{"formula": "BaMn2SbAs", "sg": "No. 107", "xc": "M06-SX", "remark": "not the ground state", "maximum atom-resolved spin moment [μB]": 4.200}
{"formula": "Mg2ZrN2", "sg": "No. 164", "case": "uniaxial strain ∥ [0001]: -3%, transverse dimensions constant", "xc": "r²SCAN", "remark": "without LO-TO splitting", "highest phonon wavenumber at q = 0 (without LO–TO splitting) [cm-1]": 498}
{"formula": "Ba2SrRuS6", "sg": "No. 148", "xc": "SCAN+rVV10", "remark": "not the ground state", "near-Fermi-level density of states (DOS, window half-width ≈ 0.2 eV) [states/eV per atom]": 0.554, "spin polarization near the Fermi level [%]": -66.91, "maximum atom-resolved spin moment [μB]": 1.706}
{"formula": "NaAg4Cl5", "sg": "No. 139", "case": "uniaxial strain ∥ [001]: +1.5%, transverse dimensions constant", "xc": "r²SCAN+D4", "E_strain [meV atom⁻¹]": 1.017, "applied uniaxial stress (σ > 0 for tension) [GPa]": 0.997}
{"formula": "Cu2AlSi", "sg": "Fm-3m", "xc": "r²SCAN", "E_form [eV/atom]": 0.17}
{"formula": "cubic perovskite strontium ferrate(IV)", "sg": "No. 221", "xc": "LDA (VWN)", "calculated bandgap energy [eV]": 0.00, "experiment": "SrFeO3 (Pm-3m): band gap 0.0 eV (film, ellipsometry)"}
{"formula": "Ca2InSbO6", "sg": "C2/m", "case": "-0.8% biaxial strain in the (100) plane", "xc": "PBEsol", "E_strain [meV atom⁻¹]": 1.496, "half-trace of the in-plane stress tensor (compression negative) [GPa]": -2.394}
{"formula": "Ba2AgCuP2", "sg": "No. 187", "xc": "HISS", "remark": "doubtful", "calculated bandgap energy [eV]": 0.65}